Computed values

Task: estimate the HSE06+SOC result for p-type carriers in cubic germanium monotelluride.
Answer: highest power factor over relaxation time (with a coefficient of at least 100 microvolt per K, 300 K) 54 ×10¹⁰ W/(m K² s)

Q: What does HSE06+SOC give for free carriers (electrons) in trigonal BaCa2MgSi2O8 [P-3]?
A: The Seebeck coefficient at 600 K (doping 1e+18 per cm³) is -471 μV/K, the Seebeck coefficient at 600 K (doping 1e+19 per cm³) is -276 μV/K and the Seebeck coefficient at 600 K (doping 1e+20 per cm³) is -111 μV/K.

Task: estimate the DFT-r2SCAN result for orthorhombic HgCd3O4 [Pmn21] (T = 300 K).
Answer: cubic forces at classical thermal displacements percent of harmonic 26, four phonon percent of heat carrying phonons scattering 23 and tunnelling percent of conductivity 15

Experimentally, SrCo2(AsO4)2 (P-1) has a volume of 12.70 Å³/atom (diffraction).
Q: What does r2SCAN+U give for SrCo2(AsO4)2 [P-1]?
A: The volume is 12.8 Å³ per atom.